{"compound": "orthorhombic LaGaO3", "space_group": "Pnma", "system": "interstitial Na", "method": "the study of a defect (r2SCAN, against HSE06's band edges, with one trapped carrier's self-interaction removed)", "defect formation energy at mid-gap under the most favorable growth conditions [eV]": 3.89, "formation energy of interstitial Na at mid-gap, referenced to elemental Na [eV]": 2.99}
{"compound": "orthorhombic Mg2CuBS4", "space_group": "Pmn21, orthorhombic", "method": "r2SCAN meta-GGA", "modulus of elasticity in shear [GPa]": 31, "modulus of elasticity in tension [GPa]": 82}
{"compound": "monoclinic Mg3SnO10P2", "space_group": "P21/c, monoclinic", "method": "r2SCAN+rVV10", "bulk modulus K [GPa]": 112}
{"compound": "rhombohedral Mo3Nb3Te8", "space_group": "R3, rhombohedral", "method": "r2SCAN+rVV10", "mean atomic volume [Å³ per atom]": 26.4}
{"compound": "orthorhombic CoFeTaTiAs2", "space_group": "Pmm2, orthorhombic", "method": "r2SCAN meta-GGA", "volumetric mass density [g/cc]": 9.25, "energy above the convex hull of competing phases [meV atom⁻¹]": 35, "E_coh per atom [eV atom⁻¹]": 5.24}
{"compound": "alpha-SrGeO3", "method": "r2SCAN meta-GGA", "mean atomic volume [Å³ per atom]": 16.0, "expt.": "volume = 15.91 Å³/atom (293 K, diffraction)"}
{"compound": "monoclinic K2CN2", "space_group": "C2/m, monoclinic", "method": "r2SCAN meta-GGA", "mean atomic volume [Å³ per atom]": 17.9}
{"compound": "rhombohedral TlIn11Th2B14O42", "space_group": "R-3, rhombohedral", "method": "r2SCAN meta-GGA", "enthalpy of formation [eV atom⁻¹]": -2.42}
{"compound": "monoclinic Sr5BaO6", "space_group": "C2/m, monoclinic", "system": "Ag substituting for Sr (AgSr)", "method": "r2SCAN, against HSE06's band edges", "donor level below the CBM [eV]": 3.61, "depth of the defect's deepest level from the nearer band edge [eV]": 1.42, "ionisation energy E_A of the silver acceptor measured from the valence-band edge [eV]": 1.42}
{"compound": "(001) orthorhombic Al10Cu2La surface", "space_group": "Fmmm, orthorhombic", "method": "r2SCAN meta-GGA", "surface energy σ [J/m2]": 0.97}
{"compound": "LiAlTe2", "space_group": "I-42d", "system": "(110) surface", "method": "r2SCAN+rVV10", "surface energy σ [J/m2]": 0.49}
{"compound": "ZnAl2GeAs4", "space_group": "I-4", "method": "r2SCAN+rVV10", "modulus of elasticity in shear [GPa]": 44, "modulus of elasticity in tension [GPa]": 111}
{"compound": "(010) monoclinic CdCu16Sr7Si8Se32 surface", "space_group": "C2, monoclinic", "method": "r2SCAN meta-GGA", "remark": "may be polar", "surface energy σ [J/m2]": 0.33}
{"compound": "(010) monoclinic ordered Ge0.05Si0.95C surface", "space_group": "Pm, monoclinic", "method": "HSE06, as a correction to r2SCAN+rVV10", "ionization energy (HSE06) [eV]": 6.14, "HSE06 electron affinity [eV]": 3.04}
{"compound": "cubic BAs", "space_group": "F-43m", "system": "interstitial H", "method": "r2SCAN+rVV10, against HSE06's band edges", "donor level below the CBM [eV]": 1.20, "E_A − E_V [eV]": 1.04, "depth of the defect's deepest level from the nearer band edge [eV]": 0.78, "formation energy of H_i⁺ at the VBM [eV]": 2.44}
{"compound": "K2LiVO4", "space_group": "C2/m", "method": "r2SCAN meta-GGA", "enthalpy of formation [eV atom⁻¹]": -2.45}
{"compound": "BaGe2O5", "space_group": "Cmce", "method": "r2SCAN meta-GGA", "mean atomic volume [Å³ per atom]": 12.3}
{"compound": "(100) orthorhombic Hf4AsN4Te surface", "space_group": "Pmma, orthorhombic", "method": "r2SCAN meta-GGA", "surface energy σ [J/m2]": 0.75}
{"compound": "monoclinic TaSnO4", "space_group": "C2/c, monoclinic", "method": "r2SCAN meta-GGA", "net magnetization [Bohr magnetons per atom]": 0.00}
{"compound": "Ge2SiC", "space_group": "I-42d", "method": "HSE06 hybrid DFT", "calculated E_g [eV]": 1.37}
{"compound": "orthorhombic NiCaO3", "space_group": "Pnma, orthorhombic", "method": "r2SCAN meta-GGA", "mean atomic volume [Å³ per atom]": 10.1}
{"compound": "monoclinic CrGaO3", "space_group": "C2/m, monoclinic", "method": "r2SCAN meta-GGA", "modulus of elasticity in shear [GPa]": 81, "modulus of elasticity in tension [GPa]": 212}
{"compound": "Pa3Co20B6", "space_group": "Fm-3m", "system": "elements: metals", "method": "r2SCAN meta-GGA", "formation energy of the most stable exchange antisite pair [eV]": 1.04}
{"compound": "hexagonal Cu3Ti", "space_group": "P63/mmc, hexagonal", "method": "r2SCAN meta-GGA", "enthalpy of formation [eV atom⁻¹]": 0.07}